- Cs₂SrEuSb₂ (space group P-4m2, No. 115): r2SCAN+U smallest spin wave velocity 0.22 km/s
- Rb₂Ag₂HgCl₆ (space group R-3m, No. 166): r2SCAN+rVV10 EFG Vzz (Hg) -3.61 ×10²¹ V/m², Hg quadrupolar asymmetry parameter ηQ 0.00, Hg quadrupolar coupling magnitude 33.8 MHz, highest zero-field quadrupole resonance frequency of the Hg nuclei 16.9 MHz
- Cu₂CdSnSe₂S₂ (space group C2, No. 5): DFT (r2SCAN) root mean square displacement (RMSD) of S along the crystallographic a axis at 298 K 0.102 Å, rms vibrational amplitude of S in the b direction at 298 K 0.106 Å, rms vibrational amplitude of sulfur in the c direction at 298 K 0.107 Å
- RuTa₂O₇F (space group Cmmm, No. 65): r2SCAN+SOC Ru orbital moment for magnetization along the c axis -0.023 μ_B, orbital magnetic moment of ruthenium with spins along the a axis -0.019 μ_B
- YGaIrO₆ (space group P-31c, No. 163): r2SCAN+SOC orbital contribution to the Ir magnetic moment with spins oriented along [0.41 0 1] -0.024 μ_B, orbital contribution to the O magnetic moment with spins oriented along [0.41 0 1] 0.011 μ_B, orbital contribution to the Ir magnetic moment with spins oriented along [1 0 −0.11] -0.005 μ_B, orbital contribution to the O magnetic moment with spins oriented along [1 0 −0.11] 0.011 μ_B
- MgTi₂Ni₃ (space group P4/mmm, No. 123): r2SCAN+SOC magnetocrystalline anisotropy K -0.034 MJ/m³, magnetic anisotropy ΔE -0.018 meV per magnetic atom
- Mg2IrCu3 (space group R-3m): DFT (r2SCAN) Ir quadrupolar coupling magnitude 675 MHz, highest zero-field quadrupole resonance frequency of the Ir nuclei 338 MHz
- PbC₁₂N₄H₁₀Cl₂ (space group P-1, No. 2): r2SCAN+SOC 900 K intrinsic carrier concentration 3.7e+15 per cm³
- MnNbVO6 (space group Cm): r2SCAN+SOC magnetocrystalline anisotropy K 0.0094 MJ/m³, magnetic anisotropy ΔE 0.0063 meV per magnetic atom
- Hf₄IrAs (space group P4/mcc, No. 124): DFT (r2SCAN) EFG Vzz (Ir) -20.9 ×10²¹ V/m², Ir quadrupolar asymmetry parameter ηQ 0.00
- CrAsS (space group Pca2₁, No. 29): r2SCAN+SOC magnetocrystalline anisotropy K 0.028 MJ/m³, magnetic anisotropy ΔE 0.0091 meV per magnetic atom
- RbInBiH (space group R3m, No. 160): r2SCAN+rVV10 shifted to the HSE06 gap photon energy at which the direct absorption coefficient reaches 10 μm⁻¹ 1.87 eV
- EuIn₂As₂ (space group P6₃/mmc, No. 194): r2SCAN+U Weiss constant θ 17 K [expt.: Curie-Weiss temperature = 18.6 K (a mean over directions, from a Curie–Weiss fit to susceptibility, on a single crystal)]
- SrAgAuGa₂ (space group Imm2, No. 44), 197Au Mössbauer spectroscopy: DFT (r2SCAN) nuclear quadrupole splitting of Au 2.18 mm/s, EFG Vzz (Au) 20.4 ×10²¹ V/m², Au quadrupolar asymmetry parameter ηQ 0.20
- Nb₃MnRu₄ (space group Pmmm, No. 47): r2SCAN+SOC orbital magnetic moment of manganese with spins along the a axis 0.017 μ_B, m_orb(Mn) for M ∥ b 0.016 μ_B
- KNaTeO₃·3H₂O (space group P31c, No. 159), at 300 K: DFT (r2SCAN) upper cut-off frequency enclosing 90% of the integrated spectral thermal conductivity κ(ω) for 100 nm grains 137 cm⁻¹
- ZrAuZn3 (space group P21/m), 197Au Mössbauer spectrum: DFT (r2SCAN) nuclear quadrupole splitting of Au 0.78 mm/s, EFG Vzz (Au) 7.32 ×10²¹ V/m², Au quadrupolar asymmetry parameter ηQ 0.16
- Na4Au2SbAs (space group Amm2), 197Au Mössbauer spectrum: DFT (r2SCAN) nuclear quadrupole splitting of Au -4.74 mm/s, EFG Vzz (Au) -42.7 ×10²¹ V/m², Au quadrupolar asymmetry parameter ηQ 0.54
- MgBeSn₂As₄ (space group I-4, No. 82), O_As: hybrid DFT (HSE06) donor level (+/0) above Ev 0.32 eV, donor level (+/0) below Ec 0.95 eV, acceptor level (0/−) above Ev 0.50 eV, acceptor level (0/−) below Ec 0.76 eV
- Pd₄AuBi (space group C2/m, No. 12): DFT (r2SCAN) EFG Vzz (Au) 17.9 ×10²¹ V/m², Au quadrupolar asymmetry parameter ηQ 0.20, Au quadrupolar coupling magnitude 237 MHz, highest zero-field quadrupole resonance frequency of the Au nuclei 120 MHz
- eringaite (calcium scandium silicate), at 300 K: DFT (r2SCAN) lattice thermal conductivity 5.9 W/mK, lattice thermal conductivity κ_pure of isotopically pure material 5.9 W/mK, lattice thermal conductivity of a polycrystal with 100 nm grains 4.2 W/mK, phonon thermal diffusivity 2.3 mm²/s, constant-volume heat capacity 2.51 MJ/(m³ K), heat-capacity-weighted anharmonic phonon linewidth as a percentage of frequency 1.1
- Ag₂SF (space group Imma, No. 74): DFT (r2SCAN) A^U 2.5
- Gd(NO3)(OH)2 (space group P21): r2SCAN+rVV10 square root of the per-axis mean-square displacement (MSD) of Gd at 0 K 0.032 Å, square root of the per-axis mean-square displacement (MSD) of N at 0 K 0.054 Å, square root of the per-axis mean-square displacement (MSD) of H at 0 K 0.139 Å, square root of the per-axis mean-square displacement (MSD) of O at 0 K 0.064 Å
- TiSi₂(010) (Cmcm) deposited on spinel MgIn₂S₄(100): r2SCAN+rVV10 with HSE06 band edges (remark: this method failed a lab check: a barrier's change between two metals on one substrate) electron injection barrier 0.09 eV, hole injection barrier 2.63 eV